Calculated properties

| compound | space group | case | functional | remark | result | observed |
|---|---|---|---|---|---|---|
| zirconium nickel silicide (ZrNi2Si2) | I4/mmm | at a pressure of 10 GPa | hybrid DFT (HSE06) | - | density of states within about 0.2 eV of the Fermi level 0.358 states/eV per atom | - |
| tin silicide (SnSi2) | C2/m | cell parameters taken from GeSi2 | DFT-PBEsol | - | density of states within about 0.2 eV of the Fermi level 0.044 states/eV per atom | - |
| Mo2BP | P63/mmc | cell parameters taken from Ta2BP | DFT (r2SCAN) | - | density of states within about 0.2 eV of the Fermi level 0.640 states/eV per atom | - |
| W | Im-3m | +2.25% uniaxial strain along [110] | OFR2 | - | density of states within about 0.2 eV of the Fermi level 0.446 states/eV per atom; mean Fermi velocity 8.128 10⁵ m/s; Drude plasma energy (mean over directions) 7.494 eV; resistivity times mean free path, ρλ (mean over directions) 8.499 10⁻¹⁶ Ω m²; uniaxial stress, positive in tension 8.001 GPa | W (Im-3m): product of resistivity and mean free path = 10.1 10⁻¹⁶ Ω m² (film, by Fuchs' model, Fuchs-Sondheimer fit of resistivity against thickness); unstrained W (Im-3m): plasma energy = 7 eV (infrared surface-wave interferometry) |
| Fe3Al2Pb | P-3m1 | - | LDA (VWN) | - | density of states within about 0.2 eV of the Fermi level 1.089 states/eV per atom; spin polarisation near the Fermi level -50.48 %; largest spin moment on one atom 0.499 μB | - |
| V4ZnGeC2 | P-6m2 | - | hybrid DFT (HSE06) | - | density of states within about 0.2 eV of the Fermi level 0.417 states/eV per atom | - |
| tantalum cadmium chloride (Ta2CdCl6) | C2/m | cell parameters taken from V2CdCl6 | DFT (LDA) | - | density of states within about 0.2 eV of the Fermi level 0.350 states/eV per atom | - |
| VW | Fd-3m | on the lattice of TaW | DFT-PBEsol | - | density of states within about 0.2 eV of the Fermi level 1.127 states/eV per atom; mean Fermi velocity 4.247 10⁵ m/s | - |
| intermetallic RhCu4Al5 | P4/m | - | LAK | - | density of states within about 0.2 eV of the Fermi level 0.226 states/eV per atom | - |
| titanium fluoride (TiF) | R-3m | - | HSE06+D3(BJ) | doubtful: the average over energy may be far from the value at the Fermi level itself, and can even change the other way | density of states within about 0.2 eV of the Fermi level 0.203 states/eV per atom; mean Fermi velocity 1.366 10⁵ m/s | - |
| intermetallic Ni2CuSn | I4/mmm | - | LDA (VWN) | - | density of states within about 0.2 eV of the Fermi level 0.594 states/eV per atom; mean Fermi velocity 5.110 10⁵ m/s | - |
| intermetallic HfPtCu4 | F-43m | - | DFT (LDA) | - | density of states within about 0.2 eV of the Fermi level 0.394 states/eV per atom | - |